Formula	Space group	Case	Method	Remark	Result	expt.
ordered Ge0.8Si0.2	I-4m2	-	PET-OMat-S (machine-learned potential)	without LO-TO splitting	highest zone-center phonon frequency 386 cm-1	-
ordered GaAs0.25Sb0.75	Amm2	-	AM05	doubtful: it includes the strain energy of another functional's geometry	formation energy -0.16 eV/atom	-
CuPt-ordered Ga0.5Al0.5As	-	ε = +1.5% along [0001], all other strain components zero	DFT (PBEsol)	without LO-TO splitting	highest zone-center phonon frequency 349 cm-1	-
MgCdZn2O4	P3m1	-	DFT (PBE)	-	volume 13.4 Å³/atom	-
NaSeH	Pbcm	-	DFT (r2SCAN)	doubtful: it includes the strain energy of another functional's geometry	formation energy -0.69 eV/atom	NaSeH (phase not stated): formation enthalpy = -27.8 kcal/mol (298 K)
HfZrTa2Te8	P2/m	ε_[010] = +2.4%, uniaxial	r2SCAN+D3(BJ)	-	density of states within about 0.4 eV of the Fermi level 0.431 states/eV per atom; energy relative to the unstrained cell 3.576 meV/atom; uniaxial stress, positive in tension 1.748 GPa	-
NbP	Fm-3m	-	DFT (PBE)	-	volume 16.4 Å³/atom	-
arsenopyrite (FeAsS)	-	biaxial ε∥ = -3%, (100) plane	PET-OMat-S (machine-learned potential)	-	volume 13.8 Å³/atom	unstrained FeAsS (P21/c): volume = 14.62 Å³/atom (diffraction)
PbSnSbCl	Amm2	-	rev-vdW-DF2	-	formation energy -0.31 eV/atom	-
PtCuAl4	P4/mmm	-	rev-vdW-DF2	-	density of states within about 0.2 eV of the Fermi level 0.355 states/eV per atom	-
ZnV2O6	C2/m	(100) in-plane biaxial strain of +2.4%, no out-of-plane cell relaxation	DFT (PBE)	doubtful: this method may have relaxed the cell to another structure than the given one	calculated band gap 2.37 eV	ZnV2O6 (C2): optical gap = 2.09 eV (from a Tauc plot for an indirect gap, at an unstated temperature, by diffuse reflectance, on a powder)
α-Si3N4	P31c	biaxial ε∥ = +0.8%, (11-20) plane	GFN1-xTB (tight binding)	doubtful	hole mass (harmonic mean over directions) 2.407 m_e	-
Mg2Cd2S3Se	Cmmm	biaxial ε∥ = +1%, (010) plane	PET-OMAD-S (machine-learned potential)	-	energy relative to the unstrained cell 1.704 meV/atom; mean in-plane stress, positive in tension 1.379 GPa	-
Cs4HfSnCl12	R-3m	-	DFT (PBEsol)	-	formation energy -1.86 eV/atom	-
NbPCl	P-6m2	-	DFT (r2SCAN)	-	density of states within about 0.2 eV of the Fermi level 0.453 states/eV per atom	-
Al6P2As3Sb	Cm	-	DFT (r2SCAN)	without LO-TO splitting	highest zone-center phonon frequency 410 cm-1	-
IrNi3Si4	Pm	biaxial ε∥ = -1.5%, (010) plane	rSCAN	-	calculated band gap 0.00 eV	-
Fe2Pt2PdNi3	Pmm2	ε_[001] = -4.5%, uniaxial	PET-OMat-S (machine-learned potential)	-	volume 12.6 Å³/atom	-
InGaAl2N4	Pm	-	DFT (r2SCAN)	-	volume 11.9 Å³/atom	-
hexagonal close-packed Rh	-	ε = +1% along [0001], all other strain components zero	DFT (r2SCAN)	-	density of states within about 0.2 eV of the Fermi level 1.658 states/eV per atom; energy relative to the unstrained cell 1.866 meV/atom; uniaxial stress, positive in tension 4.245 GPa	-
Ga2Se2Te	R3m	-	DFT (LDA)	-	lowest optical phonon at the zone centre (negative if imaginary) -34.47 cm⁻¹	-
Hf2S	P6_3/mmc	biaxial ε∥ = -1.6%, (0001) plane	DFT (PBE)	-	lattice constant a 3.332 Å; lattice constant c 11.95 Å; density 11.25 g/cm³; mean distance to the nearest neighbour 2.628 Å; shortest distance from S to its first shell of neighbours 2.628 Å; longest distance from S to its first shell of neighbours 2.628 Å	unstrained Hf2S (P63/mmc): a = 3.377, c = 11.851 Å (powder, X-ray diffraction), density = 11 g/cm³ (x-ray)
ordered Ta0.25Nb0.75N	Pmmm	-	MACE-MPA-0 (machine-learned potential)	-	volume 11.1 Å³/atom	-
YAlN2	P3m1	-	PBE0	-	calculated band gap 3.52 eV	-